Simulation summary

compound  space group  case  theory  remark  result  expt.
cubic Ag₃PS₄  P4̄3m, no. 215  -  BLYP  -  formation energy per atom -0.15 eV atom⁻¹  -
AgAu5Zn4  C2/m  -  PBEsol  -  B_0 140 GPa  -
hexagonal Cu₅Si  P6̄2m, no. 189  under uniaxial strain of -1% in the [112̄0] direction  PBEsol  without LO-TO splitting  ω_max(Γ) 298 cm^-1  -
W2Si  I4/mcm  -  SevenNet-l3i5 (machine-learned potential)  -  atomic volume 14.7 Å^3/atom  -
monoclinic B₄HfZr₃  Cm, no. 8  -  RPA@r2SCAN  -  ΔE_mix vs. Cmcm HfB and Cmcm ZrB 1.038 meV per atom  -
Sn3O4  P21/c  +2.4% biaxial strain in the (100) plane  r2SCAN+rVV10  without LO-TO splitting  ω_max(Γ) 685 cm^-1  Sn3O4 (monoclinic, P21/c): highest zone-centre phonon = 700 cm⁻¹ (film, 295 K, Raman)
tetragonal CSc₂  I4₁/amd, no. 141  -  HSE06  doubtful: it includes the strain energy of another functional's geometry  formation energy per atom -0.59 eV atom⁻¹  -
In2Ga2P3As  Cmm2  -  PBEsol  doubtful: differences from other cells or methods may come from unequal k-meshes, smearings or other settings  coefficient of linear expansion at 300 K averaged over the three principal axes 4.677 ppm/K; macroscopic Grüneisen parameter at 300 K 0.619  -